First-principles data

- Al5As4Sb in R3m: DFT (PBEsol) lattice parameter along the a axis 4.085 Å, c-axis length 50.10 Å, density 3.828 g/cm^3, nearest-neighbor distance averaged over all atoms 2.477 Å, minimum distance from As to its nearest neighbors 2.458 Å, maximum first-shell As–neighbour separation r_max 2.486 Å
- HfWN2 in P-6, biaxially strained by -1.5% in the (0001) plane: DFT (PBE) lattice parameter along the a axis 5.175 Å, c-axis length 5.901 Å, density 14.21 g/cm^3, nearest-neighbor distance averaged over all atoms 2.084 Å, minimum distance from N to its nearest neighbors 1.998 Å, maximum first-shell N–neighbour separation r_max 2.209 Å
- indium orthovanadate in Cmmm: DFT (PBEsol) lattice parameter along the a axis 6.601 Å, lattice constant b 6.831 Å, c-axis length 2.993 Å, density 5.653 g/cm^3, nearest-neighbor distance averaged over all atoms 1.905 Å [measured: InVO4 (phase not stated): density = 4.61 g/cm³ (crystalline phase)]
- BiVC2 in P63mc, biaxially strained by -1.2% in the (0001) plane: PBE+D3(BJ) lattice parameter along the a axis 3.308 Å, c-axis length 13.76 Å, density 7.229 g/cm^3, nearest-neighbor distance averaged over all atoms 2.010 Å, minimum distance from C to its nearest neighbors 1.910 Å, maximum first-shell C–neighbour separation r_max 1.948 Å
- InScO3 in P63/mmc, biaxially strained by +1% in the (0001) plane: DFT (PBEsol) lattice parameter along the a axis 3.459 Å, c-axis length 12.42 Å, density 5.363 g/cm^3, nearest-neighbor distance averaged over all atoms 2.086 Å, minimum distance from In to its nearest neighbors 2.235 Å, maximum first-shell In–neighbour separation r_max 2.235 Å
- In2Al2AsSb3 in Pmm2, biaxially strained by +0.8% in the (100) plane: DFT (PBEsol) lattice parameter along the a axis 4.381 Å, lattice constant b 4.461 Å, c-axis length 12.46 Å, density 4.934 g/cm^3, nearest-neighbor distance averaged over all atoms 2.659 Å, minimum distance from In to its nearest neighbors 2.684 Å
- Sn3Si5 in R3m, biaxially strained by +2.4% in the (0001) plane: DFT-LDA lattice parameter along the a axis 4.215 Å, c-axis length 39.87 Å, density 4.032 g/cm^3, nearest-neighbor distance averaged over all atoms 2.451 Å, minimum distance from Si to its nearest neighbors 2.332 Å, maximum first-shell Si–neighbour separation r_max 2.588 Å
- TiRuO4 in Cmmm, biaxially strained by -1.5% in the (100) plane: DFT (PBE) lattice parameter along the a axis 6.580 Å, lattice constant b 6.562 Å, c-axis length 2.924 Å, density 5.602 g/cm^3, nearest-neighbor distance averaged over all atoms 1.957 Å, minimum distance from O to its nearest neighbors 1.949 Å
- Ba2HgFeS4 in P4/mmm, +1% biaxial strain in the (110) plane: DFT (PBEsol) lattice parameter along the a axis 4.552 Å, c-axis length 10.69 Å, density 4.942 g/cm^3, nearest-neighbor distance averaged over all atoms 2.519 Å, minimum distance from S to its nearest neighbors 2.276 Å, maximum first-shell S–neighbour separation r_max 2.365 Å
- Pb3ZrTi2O9 in P4mm, -1% [001] uniaxial strain: DFT-LDA lattice parameter along the a axis 3.940 Å, c-axis length 12.24 Å, density 8.325 g/cm^3, nearest-neighbor distance averaged over all atoms 2.040 Å, minimum distance from O to its nearest neighbors 1.773 Å, maximum first-shell O–neighbour separation r_max 2.130 Å
- Hf2ZrCN2 in I4/mmm, biaxially strained by -1.6% in the (001) plane: DFT (PBE) lattice parameter along the a axis 3.193 Å, c-axis length 13.96 Å, density 11.39 g/cm^3, nearest-neighbor distance averaged over all atoms 2.260 Å, minimum distance from C to its nearest neighbors 2.258 Å, maximum first-shell C–neighbour separation r_max 2.273 Å
- NaLiIr2O4 in P2/m, biaxially strained by -1.2% in the (010) plane: DFT (PBE) lattice parameter along the a axis 5.129 Å, lattice constant b 3.246 Å, c-axis length 5.520 Å, density 9.264 g/cm^3, nearest-neighbor distance averaged over all atoms 2.141 Å, minimum distance from Ir to its nearest neighbors 2.073 Å
- Sb2CO5 in Imm2: PBE+D3(BJ) lattice parameter along the a axis 3.430 Å, lattice constant b 4.514 Å, c-axis length 13.47 Å, density 5.342 g/cm^3, nearest-neighbor distance averaged over all atoms 1.728 Å
- rhenium nitride tetrachloride in I4, +1.6% [001] uniaxial strain: r2SCAN+rVV10 lattice parameter along the a axis 8.149 Å, c-axis length 4.079 Å, density 4.194 g/cm^3, nearest-neighbor distance averaged over all atoms 2.086 Å, minimum distance from Re to its nearest neighbors 1.674 Å, maximum first-shell Re–neighbour separation r_max 1.674 Å [measured: unstrained ReNCl4 (I4): a = 8.267, c = 4.051 Å (crystal structure determination)]
- CoWP in Pnma: DFT (PBE) lattice parameter along the a axis 5.785 Å, lattice constant b 3.753 Å, c-axis length 6.748 Å, density 12.41 g/cm^3, nearest-neighbor distance averaged over all atoms 2.252 Å, minimum distance from P to its nearest neighbors 2.186 Å
- ZrSi2O6 in C222, +1.5% biaxial strain in the (010) plane: DFT (PBE) lattice parameter along the a axis 5.290 Å, lattice constant b 9.787 Å, c-axis length 6.131 Å, density 2.546 g/cm^3, nearest-neighbor distance averaged over all atoms 1.672 Å, minimum distance from O to its nearest neighbors 1.635 Å
- hcp Cd in P63/mmc: DFT (PBEsol) lattice parameter along the a axis 2.969 Å, c-axis length 5.474 Å, density 8.932 g/cm^3, nearest-neighbor distance averaged over all atoms 2.969 Å, minimum distance from Cd to its nearest neighbors 2.969 Å, maximum first-shell Cd–neighbour separation r_max 3.230 Å [measured: a = 2.98, c = 5.63 Å (hcp, 298 K), density = 8.64 g/cm³ (given as specific gravity)]
- monoclinic Nb6C5: DFT (PBEsol) lattice parameter along the a axis 5.441 Å, lattice constant b 9.403 Å, c-axis length 5.431 Å, density 7.837 g/cm^3, nearest-neighbor distance averaged over all atoms 2.132 Å, β angle of the conventional unit cell 109.6 deg [measured: a = 5.447, b = 9.435, c = 5.447 Å (diffraction, on the paper's own axes)]
- BaCd2CSe in P3m1, biaxially strained by +1% in the (0001) plane: DFT (PBE) lattice parameter along the a axis 4.319 Å, c-axis length 7.648 Å, density 6.091 g/cm^3, nearest-neighbor distance averaged over all atoms 2.607 Å, minimum distance from Se to its nearest neighbors 2.855 Å, maximum first-shell Se–neighbour separation r_max 2.855 Å
- KAgVO3 in Cmcm: PBE+U lattice parameter along the a axis 6.166 Å, lattice constant b 11.14 Å, c-axis length 5.500 Å
- SbTaP2I2 in P-6m2, under 2 GPa: PBE+D3(BJ) lattice parameter along the a axis 3.780 Å, c-axis length 12.24 Å, density 6.777 g/cm^3, nearest-neighbor distance averaged over all atoms 2.764 Å, minimum distance from Ta to its nearest neighbors 2.473 Å, maximum first-shell Ta–neighbour separation r_max 2.473 Å
- Cd2ZnSeTe2 in Imm2, +2% biaxial strain in the (100) plane: r2SCAN meta-GGA lattice parameter along the a axis 4.336 Å, lattice constant b 4.533 Å, c-axis length 19.20 Å, density 5.493 g/cm^3, nearest-neighbor distance averaged over all atoms 2.690 Å, minimum distance from Se to its nearest neighbors 2.542 Å
- Ga2SeS in P3m1, +2% [1-100] uniaxial strain: PBE+D3(BJ) lattice parameter along the a axis 3.745 Å, c-axis length 31.16 Å, density 4.451 g/cm^3, nearest-neighbor distance averaged over all atoms 2.420 Å, minimum distance from Se to its nearest neighbors 2.462 Å, maximum first-shell Se–neighbour separation r_max 2.475 Å
- PdPt2Co3O6 in C2/m: r2SCAN meta-GGA lattice parameter along the a axis 4.897 Å, lattice constant b 8.482 Å, c-axis length 6.155 Å, density 10.37 g/cm^3, nearest-neighbor distance averaged over all atoms 1.922 Å, β angle of the conventional unit cell 105.4 deg
- double perovskite LiLa2RuO6, biaxially strained by +0.75% in the (100) plane: DFT (PBE) (remark: not the ground state) lattice parameter along the a axis 5.552 Å, lattice constant b 5.820 Å, c-axis length 9.687 Å, density 6.278 g/cm^3, nearest-neighbor distance averaged over all atoms 2.076 Å, minimum distance from Ru to its nearest neighbors 1.972 Å [measured: LiLa2RuO6 (P21/c): a = 5.556, b = 5.598 Å (powder, 300 K, neutron diffraction, on the paper's own axes)]
- Sm2Fe8Co13B6 in Fm-3m: DFT (PBE) lattice parameter along the a axis 10.78 Å
- SrLaCuO4 in I4mm, +1.5% biaxial strain in the (001) plane: r2SCAN meta-GGA lattice parameter along the a axis 3.902 Å, c-axis length 12.28 Å, density 6.292 g/cm^3, nearest-neighbor distance averaged over all atoms 2.103 Å, minimum distance from La to its nearest neighbors 2.340 Å, maximum first-shell La–neighbour separation r_max 2.774 Å
- TaVO5 in Pm, under 3 GPa: r2SCAN meta-GGA lattice parameter along the a axis 3.749 Å, lattice constant b 3.599 Å, c-axis length 6.320 Å, density 6.177 g/cm^3, nearest-neighbor distance averaged over all atoms 1.808 Å, relative volume change -3.244 %
- RuPt in P4/mmm, biaxially strained by +0.8% in the (001) plane: r2SCAN meta-GGA lattice parameter along the a axis 2.736 Å, c-axis length 3.875 Å, density 16.95 g/cm^3, nearest-neighbor distance averaged over all atoms 2.736 Å, minimum distance from Pt to its nearest neighbors 2.736 Å, maximum first-shell Pt–neighbour separation r_max 2.738 Å
- ZrHf3O8 in C2/m, at 6 GPa: DFT-LDA lattice parameter along the a axis 9.481 Å, lattice constant b 6.354 Å, c-axis length 4.741 Å, density 8.775 g/cm^3, nearest-neighbor distance averaged over all atoms 2.044 Å, Hf-site bond length averaged over the 6 nearest neighbours 2.048 Å
- K2TaNbO6 in P4/mmm, -2.4% [001] uniaxial strain: DFT (PBE) lattice parameter along the a axis 4.041 Å, c-axis length 7.858 Å, density 5.798 g/cm^3, nearest-neighbor distance averaged over all atoms 2.156 Å, minimum distance from Nb to its nearest neighbors 1.963 Å, maximum first-shell Nb–neighbour separation r_max 2.021 Å
- ZrCr3N4 in Cmmm, under 3 GPa: DFT (PBE) lattice parameter along the a axis 5.968 Å, lattice constant b 8.519 Å, c-axis length 3.064 Å, density 6.465 g/cm^3, nearest-neighbor distance averaged over all atoms 2.095 Å, minimum distance from N to its nearest neighbors 2.048 Å